DFT results

r2SCAN meta-GGA predicts that lead at the tin position (PbSn) (site 2 of 2) in tetragonal Sn$_{3}$Ba$_{4}$O$_{10}$ (I4/mmm) (substituted fraction x = 1/6) has a calculated widest gap near the Fermi level of 1.680 eV and a calculated gap between filled and empty levels of 1.680 eV. SOGGA11 predicts that selenium at the bromine position (SeBr) in rhombohedral BeCsBr$_{3}$ (R3m) (substituted fraction x = 1/27) has a calculated widest gap near the Fermi level of 4.127 eV and a calculated gap between filled and empty levels of 0.167 eV. DD-r2SCANH gives nitrogen at the oxygen position (NO) (site 2 of 3) in monoclinic barium tungstate (P2$_{1}$/m) (substituted fraction x = 1/16) (remark: doubtful) a calculated widest gap near the Fermi level of 2.484 eV. HSE06 hybrid DFT gives a neutral vacancy on the nitrogen sublattice (VN) (next to 2 Al, 2 In and 2 Sc) in monoclinic AlIn$_{2}$Sc$_{4}$N$_{7}$ (C2/m) (42-atom supercell) a calculated widest gap near the Fermi level of 1.258 eV and a calculated gap between filled and empty levels of 0.000 eV. r2SCAN meta-GGA gives Ba3CaRu2O9 (P63/mmc) (remark: not the ground state) a calculated widest gap near the Fermi level of 0.744 eV and a calculated gap between filled and empty levels of 0.744 eV. HSE06+D3(BJ) gives V substituting for Pt in PtS2O8 (C2/m) (1 in 4) a calculated widest gap near the Fermi level of 2.811 eV, a calculated gap between filled and empty levels of 2.811 eV, a net spin moment of the cell of 1 μB and a largest spin moment on one atom of 1.039 μB. HSE06 hybrid DFT predicts that a neutral vacancy on the oxygen sublattice (VO) (site 3 of 5) in orthorhombic UBaSi$_{2}$O$_{8}$ (Cmcm) (24-atom supercell) has a calculated widest gap near the Fermi level of 2.106 eV, a calculated gap between filled and empty levels of 0.959 eV and a net spin moment of the cell of 2 μB. r2SCAN+D3(BJ)-ATM gives rhodium at the niobium position (RhNb) in scheelite lanthanum niobate (substituted fraction x = 1/8) a calculated widest gap near the Fermi level of 1.613 eV and a calculated gap between filled and empty levels of 1.337 eV. When LaNbO4 (C2/c) is measured, the optical gap is 4.35 eV (from a fit that allows for excitons, at an unstated temperature, by diffuse reflectance, on a powder).